First-principles data

La3Pt3Sb4 (lanthanum platinum antimonide) in I-43d, at the lattice parameters of La3Pt3Bi4 / DFT-r2SCAN / DOS near EF (about ±0.4 eV): 0.796 states/eV per atom
CuNi3Al4 intermetallic in P4/mmm / DFT-PBEsol / theoretical density: 6.010 g/cm3 / average nearest-neighbor distance ⟨dNN⟩: 2.482 Å / lattice constant a: 2.876 Å / unit cell dimension c: 11.61 Å / mean distance between the copper site and the 14 closest atoms: 2.702 Å
NiCu7 in C2/m, +1.2% biaxial strain in the (001) plane / PET-OMat-S (machine-learned potential) / mean atomic volume: 11.8 A^3/atom
InGa2P2As in Imm2, -2.4% uniaxial strain along [100] / DFT-PBE / ΔE vs. the undeformed cell: 4.683 meV per atom / uniaxial stress (tension positive): -2.671 GPa
BaSrTi2O6 (barium strontium titanium oxide) in P4mm, +1.2% axial strain in the [100] direction / r2SCAN+D3(BJ) / lowest q = 0 optical phonon frequency ν_opt (minus sign if imaginary): -169.5 cm-1
K4GaTaCl12 (potassium gallium tantalum chloride) in R-3m / DFT-PBEsol / mean atomic volume: 27.1 A^3/atom
BiTeCl in P63mc, +1.5% uniaxial strain along [0001], other dimensions held / GW (G₀W₀@PBE) / theoretical minimum direct band gap: 1.944 eV; vs observed: BiTeCl (P63mc): band gap 0.77 eV (an absorption edge that doping may raise slightly, at 5 K, by infrared transmission, on thin flakes)
Mn6ZnAlC2 (manganese zinc aluminum carbide) in P4/mmm / WC / DOS near EF (about ±0.2 eV): 0.809 states/eV per atom / spin polarization near the Fermi level: -39.14 % / largest local magnetic moment (spin contribution): 2.107 Bohr magnetons